1. ordered Hf0.25Zr0.75S2 [Cmmm, No. 65]: SevenNet-l3i5 (machine-learned potential) (remark: doubtful: it relaxed to a cell whose proportions differ from the given one's by over 8%) cell volume per atom 20 A^3/atom
2. Au [Im-3m]: r2SCAN+rVV10 (remark: doubtful) density of states within about 0.2 eV of the Fermi energy 0.271 states/eV per atom
3. ordered Ga0.75Al0.25N [P3m1, No. 156], biaxial ε_∥ = -0.5%, (10-10) plane: PBEsol calculated VBM–CBM gap 2.3 eV; vs lab value: Ga0.75Al0.25N (alloy, amorphous): optical gap 4.1 eV (film, from transmission cutoff near 300 nm, UV-visible transmission)
4. ordered Sn0.25Si1.75GeC [P3m1, No. 156]: GFN1-xTB (tight binding) cell volume per atom 17 A^3/atom
5. YAl3N4 [Pm-3m, No. 221]: PBEsol calculated VBM–CBM gap 1.5 eV
6. LaAsTe [Pnma], +1.2% biaxial strain in the (001) plane: PET-OMat-S (machine-learned potential) elastic strain energy 3.117 meV atom⁻¹, mean biaxial stress (tension positive) 1.408 GPa
7. La4N3F3 [P2/m], -4.5% biaxial strain in the (001) plane: PBE first-shell La bond distance (max.) 3.040 Å, lattice strain Δd/d_0 of the (001) planes 6.457 %
8. BaSr2Cl6 [P-6, No. 174], biaxial ε_∥ = -4.5%, (0001) plane: BLYP electron band mass 0.57 m_0
9. PbCdTe2 [P3m1]: PET-OMAD-S (machine-learned potential) wavenumber of the lowest-lying optical phonon at the Brillouin zone centre (negative if imaginary) 10.63 cm⁻¹
10. CaCdPF [P4/nmm, No. 129]: LDA cell volume per atom 17 A^3/atom
11. Cs5RbBr6 [P-3m1]: SevenNet-0 (machine-learned potential) (remark: without LO-TO splitting) highest Γ-point phonon frequency 93 cm⁻¹
12. Li4AgF5 [R-3m, No. 166]: PET-MAD-S 1.6 (machine-learned potential) (remark: without LO-TO splitting) highest Γ-point phonon frequency 611 cm⁻¹
13. fluorite ZrO2: HSE06@PBE calculated VBM–CBM gap 5.4 eV; vs lab value: band gap 5.8 eV (cubic fluorite, indirect)
14. MnFe2Ni9 [P-3m1, No. 164]: PBEsol cell volume per atom 11 A^3/atom
15. In6N5P [P3m1, No. 156]: PET-OMAD-S (machine-learned potential) arithmetic mean of the Voigt and Reuss shear moduli 40.72 GPa, Young's modulus (Voigt–Reuss–Hill average) 109.0 GPa, elastic tensor component C11 166.9 GPa, elastic tensor component C12 91.44 GPa, elastic tensor component C13 75.49 GPa, elastic tensor component C33 196.6 GPa
16. L12 Fe3Ni [Pm-3m, No. 221]: MS2 net magnetization 1.6 Bohr magnetons per atom
17. ordered Mg0.5Zn0.5O [Cm, No. 8], ordered, space group Cm, 50% unlike pairs: SevenNet-0 (machine-learned potential) ΔE_f -2.1 eV atom⁻¹
18. VReS4, sheet, +3% uniaxial strain along a shortest lattice vector: optB88-vdW elastic strain energy 9.445 meV atom⁻¹, in-plane uniaxial stress (+ tensile, − compressive) 3.424 N/m
19. LaTiO2Se [P4/mmm, No. 123], in the unit cell of LaTiO2S: r2SCAN density of states within about 0.2 eV of the Fermi energy 0.346 states/eV per atom
20. AgCu2Br3 [Cmcm, No. 63]: MACE-MPA-0 (machine-learned potential) wavenumber of the lowest-lying optical phonon at the Brillouin zone centre (negative if imaginary) -28.93 cm⁻¹
21. clinopyroxene MgGeO3 [C2/c, No. 15]: PBEsol cell parameter a 9.604 Å, cell parameter along the b axis 8.935 Å, unit-cell edge length c 5.172 Å, D_calc 4.415 g/cm^3, conventional-cell β 100.7 deg, first-shell Ge bond distance (max.) 1.818 Å; vs lab value: a = 9.604, b = 8.937, c = 5.16 Å (298 K, X-ray powder diffraction, on the paper's own axes); MgGeO3 (ilmenite, R-3): density 4.97 g/cm³
22. SnGe2 [P3m1]: PBE+SOC density of states within about 0.4 eV of the Fermi energy 0.097 states/eV per atom
23. ordered InP0.5As0.5 [F-43m, No. 216]: PBEsol ΔE relative to the R3m configuration 0.001 meV atom⁻¹
24. zincblende InN, biaxial ε_∥ = -3%, (001) plane: r2SCAN elastic strain energy 13.47 meV atom⁻¹, mean biaxial stress (tension positive) -4.641 GPa
25. W3S5Se, ultrathin sheet: PBE electron band mass 0.30 m_0
26. rutile RuO2, biaxial ε_∥ = +2%, (001) plane: GFN1-xTB (tight binding) cell volume per atom 11 A^3/atom; vs lab value: unstrained RuO2 (P42/mnm): volume 10.46 Å³/atom (diffraction)
27. AuCuSn2 [P-3m1, No. 164], under uniaxial strain of +3% in the [0001] direction: PET-OMAD-S (machine-learned potential) cell volume per atom 20 A^3/atom
28. AuAlSb4O12 [P2/m, No. 10], biaxial ε_∥ = +0.8%, (010) plane: PET-MAD-S 1.6 (machine-learned potential) elastic strain energy 0.779 meV atom⁻¹, mean biaxial stress (tension positive) 1.326 GPa
29. MoReS2Se2 [P-6m2, No. 187], under uniaxial strain of -0.5% in the [1-100] direction: PBE+D3(BJ) cell parameter a 3.144 Å, unit-cell edge length c 12.55 Å, D_calc 7.773 g/cm^3, mean distance to the closest neighbouring atom 2.466 Å, shortest Mo–neighbor distance in the first coordination shell 2.399 Å, first-shell Mo bond distance (max.) 2.403 Å
30. Sn5Ge4Si [Cm]: PBEsol density of states within about 0.2 eV of the Fermi energy 0.071 states/eV per atom
31. ordered Zn0.5Cd0.5SnO3 [R3, No. 146]: GW (G₀W₀@PBE) calculated VBM–CBM gap 2.2 eV
32. In4Al2B2Sb3As5 [P1, No. 1]: PET-OMAD-S+D3(BJ) (machine-learned potential) bulk modulus B_0 65 GPa